Sn2CGe (P-6m2) / LDA (remark: doubtful: it includes the strain energy of another functional's geometry) / heat of formation 1.19 eV/atom
WCoAl₁₀ (R-3, no. 148) / EAM (force field) / stiffness matrix element C44 23.29 GPa
BaHoMn₂O₆ (Cmmm, no. 65) / PBE+U / unit-cell parameter a 7.742 Å / unit-cell edge length b 7.963 Å / c-axis lattice parameter 7.737 Å
β-tin silicon (I4₁/amd, no. 141), +4.5% [110] uniaxial strain / MACE-MPA-0 (machine-learned potential) / average volume per atom 15.5 A^3/atom [experiment: unstrained Si (Fd-3m): volume = 20.02 Å³/atom (298 K, diffraction)]
RuFe (R-3m, no. 166) / LAK (remark: not the ground state) / net magnetization 1.84 μB/atom
ordered Cd₀.₅Mg₀.₅Te (P3m1, no. 156) / mBJ / CBM effective mass 0.19 m_0
CdI2-type MgBr2 (P-3m1) / PBE+D3(BJ) / softest optical mode frequency at q = 0 (negative if unstable) 94.27 cm-1 / average high-frequency dielectric constant 3.457 / n_∞ (orientational average) 1.859 / linear birefringence (e-ray index minus o-ray index) -0.099
ScCu4In3O8 (C2/m), -1.6% biaxial strain in the (001) plane / MACE-MPA-0 (machine-learned potential) / average volume per atom 13.9 A^3/atom